Calculated properties

2H-SnS2 (P-3m1)
functional: PET-OMat-S+D3(BJ) (machine-learned potential)
mean atomic volume: 22.6 Å^3/atom

B2 RuGa (#221)
functional: GGA-PBEsol
mean atomic volume: 13.4 Å^3/atom
lab value: volume = 13.64 Å³/atom (diffraction)